Simulation summary

r²SCAN+DMFT at 600 K with a fixed double counting, paramagnetic, with an assumed rate for phonons gives CoPt [Pmma, No. 51] (double counting: fixed, bands: r2scan, kelvin: 600) a ρ(T = 600 K) calculated within DMFT of 44 uOhm cm.

r2SCAN predicts that MgIrIn2 [Fm-3m] has a density of 10.22 g cm⁻³, a ΔE vs. competing phases of 191 meV atom⁻¹, an E_coh of 3.55 eV atom⁻¹ and a DOS at the Fermi level of 0.32 per eV per atom.

r²SCANh gives Rb4NaLu3Ta2O12 [P2_1, No. 4] a net spin moment of 0.00 μB per atom.

r²SCAN+rVV10 gives Si7Se2 [I-4m2, No. 119] a bulk modulus of 45 GPa.

Boltzmann equation in the hybrid HSE06 gives Ca2CuTeO6 [P-1, No. 2] (temperature: 300) (remark: without scattering by spins) an average lattice thermal conductivity at 300 K from the Boltzmann transport equation (HSE06) of 3.56 W/(m·K), a HSE06 Boltzmann-transport lattice thermal conductivity κl along the poorest-conducting direction at 300 K of 2.33 W/(m·K) and a max/min LTC anisotropy at 300 K (DFT-HSE06 + BTE) of 1.84.

r2SCAN gives RbKMgCl4 [Pnma, No. 62] a shear modulus of 4 GPa and a Young's modulus of 10 GPa.

G₀W₀@r²SCAN (with r²SCAN's spin-orbit coupling added) predicts that PtSnS [P2_13, No. 198] has a smallest direct bandgap in single-shot GW (G₀W₀) with spin–orbit effects of 1.41 eV and a computed difference between the direct and fundamental band gaps (G0W0+SOC) of 0.28 eV.

r2SCAN predicts that SrCuBS4 [I4/mcm] has a computed minimum direct energy gap of 0.54 eV.

r2SCAN predicts that KBaTiNbO6 [Pm] (remark: without LO-TO splitting) has an ω_max(Γ) of 846 cm⁻¹.

r2SCAN predicts that the (211) surface plane of Pb2Re2O9 [I-4, No. 82] (remark: perhaps lowered by a distortion) has a surface energy σ of 0.19 J/m2.

In experiments on NaCoO2 (R-3m), the thermal conductivity is 37 W/(m K) (in the basal plane, 300 K). r²SCAN+U gives O3-sodium cobalt oxide [R-3m, No. 166] (temperature: 300, grain: 20) a c-axis lattice thermal conductivity at 300 K from the Boltzmann transport equation with r2SCAN+U of 16.12 W/(m·K).

r2SCAN gives Zr6CO2 [P-31m] an average volume per atom of 16.2 A^3/atom.

r2SCAN gives NiInCr4S8 [F-43m, No. 216] (remark: without scattering by spins) a lattice thermal conductivity along the a axis at 300 K from the Boltzmann transport equation with r2SCAN of 10.96 W/(m·K), a lattice contribution to the thermal conductivity along b at 300 K (Boltzmann transport, r2SCAN meta-GGA) of 10.96 W/(m·K), a lattice contribution to the c-axis thermal conductivity at 300 K from Boltzmann transport theory at the r2SCAN level of 10.96 W/(m·K), a direction-averaged phonon thermal conductivity of the isotopically pure crystal at 300 K from the Boltzmann transport equation with r2SCAN of 11.08 W/(m·K) and a maximum directional lattice thermal conductivity at 300 K from the Boltzmann transport equation with r2SCAN of 10.96 W/(m·K).

r2SCAN predicts that LaAgO2 [R-3m] has a bulk modulus of 99 GPa.

r²SCAN+rVV10 gives Sc2ZrTe3 [R-3m, No. 166] an average volume per atom of 24.7 A^3/atom.

HSE06 predicts that CeV4O12 [I4_1/acd, No. 142] has a computed E_gap of 3.14 eV.

r2SCAN gives Sc2Mg12N3 [R-3m, No. 166] an average volume per atom of 18.7 A^3/atom.

HSE06 predicts that SbAs7Cl20 [P1, No. 1] has a computed minimum direct energy gap of 2.24 eV.

r²SCAN+rVV10 with the gap of HSE06, with independent particles predicts that Bi5Pd2Ge3Sb5O30 [P312] (gap: HSE06, wavelength: 193, period: 100, width: 30, height: 200) has a film refractive index at 193 nm of 2.24 and a 193 nm k value of the film of 1.19.

PBEsol predicts that Sc3O4 [Fd-3m] has a net spin moment of 0.00 μB per atom.

r²SCAN+U gives CuBe2AlO4 [R-3m, No. 166] a heat of formation of -2.71 eV atom⁻¹.

Meep, on r²SCAN with the gap of HSE06 predicts that palladium(II) oxide chloride (Pd2OCl2) [I4_1/amd, No. 141] has a polarization extinction ratio (PER) of the wire grid at 193 nm of 41.0 dB and a WGP transmittance at 193 nm of 27 %.

r2SCAN gives K2Ca6Si4O15 [P2/c] a density of 3.17 g cm⁻³, a ΔE vs. competing phases of -5 meV atom⁻¹ and an E_coh of 5.95 eV atom⁻¹.

r²SCAN+U predicts that NbVO4 [P-421m] has a bulk modulus of 217 GPa.

r2SCAN gives Ba3SrSi4 [Pmm2, No. 25] a density of 4.14 g cm⁻³, a ΔE vs. competing phases of 8 meV atom⁻¹, an E_coh of 3.85 eV atom⁻¹ and a DOS at the Fermi level of 0.27 per eV per atom.

r2SCAN gives the (110) surface of Th3N4 [I-43d] a surface energy σ of 1.45 J/m2.

r²SCAN+rVV10 predicts that In2SnTa2O6 [Cmcm, No. 63] has an average volume per atom of 16.3 A^3/atom.

r²SCAN+rVV10 predicts that Ba2Pr3As4Br [R-3m, No. 166] (remark: 4f moments left out) has a net spin moment of 0.00 μB per atom.

r2SCAN predicts that the (111) surface plane of Tc5Si3 [I4/mcm, No. 140] has a work function of 4.62 eV.

r2SCAN gives CaMgSnO4 [P21/c] an average volume per atom of 11.4 A^3/atom.

HSE06 gives AgMgVO4 [Pnma, No. 62] a heat of formation of -2.09 eV atom⁻¹.

In the lab, ScNbO4 (monoclinic wolframite-type, P2/c) shows a band gap of 4.8 eV (powder, UV-vis diffuse reflectance). HSE06 gives ScNbO4 [Pnc2] a computed E_gap of 5.02 eV.